## CsIO$_{3}$ (R3m, No. 160)
r2SCANh results
calculated band gap: 4.28 eV
measured: band gap = 4.2 eV (powder)

## trirutile-type MgO$_{6}$Ta$_{2}$
r2SCAN+D4 results
lattice constant a: 4.714 Å
c-axis length: 9.179 Å
measured: a = 4.719, c = 9.2 Å (tri-rutile, powder, diffraction)

## Br$_{2}$Fe (P$\bar{3}$m1, No. 164)
HSEsol results
remark: in its own antiferromagnetic order
magnetic moment: 0.00 Bohr magnetons per atom
measured: saturation moment per atom = 1.416 μB (in a saturating field, 4.2 K, magnetization above the metamagnetic transition at 3.15 T)

## Be4Si2O7(OH)2 (Cmc21)
optB88-vdW results
formation energy: -2.68 eV/atom

## tetragonal spinel LiNbO$_{4}$Zn (P4$_{3}$22, No. 95)
r2SCAN results
ion-clamped dielectric constant: 4.19

## F$_{4}$LiY (I4$_{1}$/a, No. 88)
RPBE results
remark: without LO-TO splitting
maximum zone-center phonon frequency (no LO-TO splitting): 414 1/cm
measured: highest zone-centre phonon = 447 cm⁻¹ (Raman)

## Ba$_{2}$Cu$_{3}$NaS$_{5}$ (C2/m, No. 12), r²SCAN-relaxed geometry
LC-ωPBE results
calculated band gap: 6.45 eV

## natisite-type GeLi$_{2}$O$_{5}$Ti
r2SCAN+D3 results
mean atomic volume: 10.6 Å^3/atom

## rock-salt CaS (Fm-3m)
HSE06 results
lattice constant a: 5.701 Å
measured: a = 5.68 Å (cF8)

## C16 Zr2Ni (I4/mcm)
revPBE results
magnetic moment: 0.00 Bohr magnetons per atom

## CsCl-type LaAg (Pm-3m)
PBEsol results
lattice constant a: 3.753 Å
measured: a = 3.814 Å (CsCl type, polycrystal, 298 K, X-ray diffraction)

## hydroxyl topaz (Al$_{2}$H$_{2}$O$_{6}$Si) (Pnma, No. 62)
HSEsol results
lattice constant a: 8.904 Å
cell length b: 8.474 Å
c-axis length: 4.634 Å

## ilmenite MgO$_{3}$Ti
B3LYP results
ion-clamped dielectric constant: 4.11

## Ba2YCu3O7 (Pmmm)
B3LYP results
spin magnetic moment μ$_{S}$ on the copper atom: 0.61 μ_B

## B$_{6}$BrK$_{3}$O$_{10}$ (R3m, No. 160)
vdW-DF2 results
lattice constant a: 10.264 Å
c-axis length: 8.980 Å
measured: a = 10.115, c = 8.859 Å (single crystal)

## zircon (O$_{4}$SiZr), r²SCAN-relaxed geometry
HSE06 results
calculated minimum direct band gap: 6.73 eV

## AsIn
AM05 results
lattice constant a: 6.100 Å
measured: a = 6.06 Å (cubic)

## O$_{4}$PTb (I4$_{1}$/amd, No. 141)
rev-vdW-DF2 results
K$_{0}$: 148 GPa

## zircon-type CrO$_{4}$Y
MS2 results
magnetic moment: 0.17 Bohr magnetons per atom

## orthorhombic Ba2SiO4 (Pnma), on the r2SCAN structure
diffusion Monte Carlo results
E$_{coh}$: 6.10 eV/atom

## B$_{4}$U (P4/mbm, No. 127)
vdW-DF2 results
lattice constant a: 7.157 Å
c-axis length: 4.062 Å
measured: a = 7.066, c = 3.97 Å (tetragonal, X-ray diffraction)

## CuRbS$_{3}$Zr (Cmcm, No. 63)
vdW-DF2 results
formation energy: -1.40 eV/atom

## L21 MnRh$_{2}$Sn
rVV10 results
mean atomic volume: 15.8 Å^3/atom
measured: volume = 15.27 Å³/atom (diffraction)

## CoGa3 (P42/mnm)
revTPSS results
mean atomic volume: 15.0 Å^3/atom
measured: volume = 15.60 Å³/atom (diffraction)